crystal; space group; case; theory; theoretical energy gap [eV]; experiment
tungsten trioxide; Pm-3m, no. 221; -; GGA-PBEsol; 0.55; WO3 (monoclinic): band gap 2.6 eV (approximate value)
SrAl4; I4/mmm, no. 139; +1.5% [001] uniaxial strain; r²SCAN; 0.00; -
Ag2PdP2O7; C2/c, no. 15; under biaxial strain of +2% in the (010) plane; HSE06@PBE; 3.02; -
ordered Ga0.25Al0.75N; P-43m, no. 215; sheared by +3.6% between the [001] and [110] axes; PBEsol0; 5.12; Ga0.25Al0.75N (alloy, P63mc): band gap 5.2 eV (film, doped, 295 K, photoluminescence)
Sr2TiSnO6; P4/m, no. 83; under biaxial strain of -0.75% in the (110) plane; GGA-PBE; 2.44; -
antimony pentoxide; P21/c, no. 14; pressurized to 2.5 GPa; r²SCAN+rVV10; 1.18; Sb2O5 (phase not stated): band gap 3.0 eV (anodic passive film on the metal)
ZrPdTe2S2; P2/m, no. 10; -; r²SCAN; 0.00; -
PtPdSe4; P21/c, no. 14; -1% [001] uniaxial strain; SCAN; 0.41; -
Si2CGe; Cm; -1.5% biaxial strain in the (001) plane; rVV10; 0.00; -
LaYO3; C2/m; -1% biaxial strain in the (001) plane; r²SCAN; 4.38; -
Nb2CN; P4/mmm, no. 123; +4.5% [100] uniaxial strain; GGA-PBE; 0.00; -
titanium dioxide(B); C2/m, no. 12; +2% [010] uniaxial strain; GGA-PBE; 2.64; TiO2 (TiO2 (B), C2/m): band gap 3.0 eV (n-type)
VTiC2; P4/mmm; -; GGA-PBEsol; 0.00; -
GeScSb3S7; P3m1, no. 156; -3% [0001] uniaxial strain; HSE; 0.88; -
TiHf2Si6; C222, no. 21; lattice fixed to that of TiTa2Si6; PW91; 0.00; -
ordered Mg0.5Zn0.5O; P-6m2, no. 187; +0.8% [0001] uniaxial strain; revPBE+D3(BJ); 1.50; Mg0.5Zn0.5O (alloy, P63mc): band gap 4.5 eV (film)